TiCuAl2 (P4/mmm)
functional: HSE06
remark: without LO-TO splitting
highest Γ-point phonon frequency: 378 cm-1

FrOsF6 (R-3)
functional: PBEsol
average volume per atom: 19 Å^3/atom

HfBa2S2Se2 (No. 139), -1.2% biaxial strain parallel to (001)
functional: r2SCAN
remark: without LO-TO splitting
highest Γ-point phonon frequency: 369 cm-1

Al2GaBN4 (No. 82)
functional: PET-MAD-S 1.6 (machine-learned potential)
elastic stiffness constant C44: 211.4 GPa
Hill-averaged Poisson ratio: 0.223
empirically estimated Vickers hardness: 23.07 GPa
isotropic aggregate VP: 10.06 km/s
polycrystalline shear wave velocity: 6.006 km/s
Debye temperature from elastic constants: 939.8 K

Mg4Se3Te (No. 8), [010] axis strained uniaxially by +0.5%
functional: r2SCAN
remark: without LO-TO splitting
highest Γ-point phonon frequency: 308 cm-1

PdV2BaO8 (No. 147), +2% biaxial strain parallel to (11-20)
functional: PBEsol
lowest zone-center optical phonon frequency (negative if imaginary): 57.32 cm-1
direction-averaged optical dielectric constant: 5.622
mean long-wavelength refractive index: 2.371

Lu4S3O4 (No. 38)
functional: PBEsol
hole effective mass mh* harmonically averaged over directions: 0.757 m0
Voigt–Reuss–Hill shear modulus: 50.07 GPa
Young's modulus E in the Hill approximation: 130.1 GPa
Hill-averaged Poisson ratio: 0.299
isotropic aggregate VP: 4.571 km/s

CaRbSbI6 (No. 149), +0.75% biaxial strain parallel to (0001)
functional: HSE06
theoretical band gap Eg: 3.3 eV

ZnIn2Se4 (P-42m)
functional: PET-OMAD-S (machine-learned potential)
average volume per atom: 27 Å^3/atom
lab value: ZnIn2Se4 (I-4): volume = 26.60 Å³/atom (diffraction)

Zn2PAt (No. 122)
functional: TASK
theoretical direct band gap: 2.718 eV

Ag2CdTiSe2Te2 (Fmm2)
functional: PET-OMAD-S (machine-learned potential)
Voigt–Reuss–Hill shear modulus: 8.49 GPa
Young's modulus E in the Hill approximation: 24.08 GPa
Hill-averaged Poisson ratio: 0.418
isotropic aggregate VP: 3.227 km/s
polycrystalline shear wave velocity: 1.213 km/s
Debye temperature from elastic constants: 134.3 K

Zr3S4Te2 (P3m1), -2% biaxial strain in the (0001) plane
functional: r²SCAN+D3(BJ)
DOS near EF (about ±0.2 eV): 0.244 states/eV per atom
energy difference ΔE with respect to the unstrained lattice: 9.014 meV per atom
average in-plane stress (tensile positive): -2.917 GPa